First-principles data

compound; symmetry; case; functional; remark; result; measured
Rb2PdF2Br2; #25; -; TM; -; mean electron effective mass 1.10 m_e; -
K2Sn2Se5S; #1; -; DFT-HSE06; -; calculated smallest direct gap 2.158 eV; -
PbZnHg2S4; #121; -; DFT-r2SCAN; -; "density 6.391 g/cm³; mean distance to the nearest neighbour 2.460 Å; lattice constant a 6.118 Å; lattice constant c 11.13 Å; mean distance from Hg to its 4 nearest neighbours 2.580 Å; mean distance from Zn to its 4 nearest neighbours 2.336 Å"; -
alpha-arsenic(III) telluride; -; -2% equibiaxial strain in (001); HSE06+D3; -; "lattice constant a 14.18 Å; lattice constant b 3.912 Å; lattice constant c 10.05 Å; density 6.369 g/cm³; mean distance to the nearest neighbour 2.677 Å; shortest distance from Te to its first shell of neighbours 2.629 Å"; "As2Te3 (C2/m): a = 14.4 Å (300 K, on the paper's own axes); unstrained As2Te3 (monoclinic, C2/m): density 6 g/cm³ (single crystal, 293 K)"
CdO; R3m; -; DFT-r2SCAN; -; volume 16.3 Å³/atom; CdO (Fm-3m): volume 12.94 Å³/atom (diffraction)
Mg2NiAg; P4/mmm; -; DFT-PBEsol; -; formation energy -0.17 eV/atom; -
RbScF2BrCl; I4/mmm; -; DFT-HSE06; -; bulk modulus 41 GPa; -
Sn4PbGeSi2; Cm; -; DFT-r2SCAN; -; calculated band gap 0.00 eV; -
PtSnSeS2; #12; -; rev-vdW-DF2; without LO-TO splitting; highest zone-center phonon frequency 353 cm-1; -
Ge5Si3; Pm; +1.2% biaxial strain in the (001) plane; r2SCAN+rVV10; -; "energy relative to the unstrained cell 3.798 meV/atom; mean in-plane stress, positive in tension 2.311 GPa"; -
BaSr2Mg; #123; in the unit cell of BaSr2Zn; DFT-HSE06; -; calculated band gap 0.00 eV; -
BaNiSnGe2; #107; -; r2SCAN+SOC; -; density of states within about 0.2 eV of the Fermi level 0.392 states/eV per atom; -
RbKGaF5; #47; -; DFT-r2SCAN; -; static dielectric constant 5.8; -
SrPdSb; #187; +2% axial strain in the [1-100] direction; PET-OMAD-S (machine-learned potential); -; "energy relative to the unstrained cell 1.806 meV/atom; uniaxial stress, positive in tension 1.081 GPa"; -
BaSnSeO6; #149; -; DFT-PBEsol; -; "elastic constant C33 117.7 GPa; elastic constant C44 35.28 GPa; Poisson's ratio (Hill average) 0.313; longitudinal speed of sound in a polycrystal 5.338 km/s; transverse speed of sound in a polycrystal 2.784 km/s; elastic Debye temperature 377.7 K"; -
In3GaSe3S; R3m; +1.5% shear strain between [1-100] and [0001]; r2SCAN+D4; -; calculated band gap 0.91 eV; -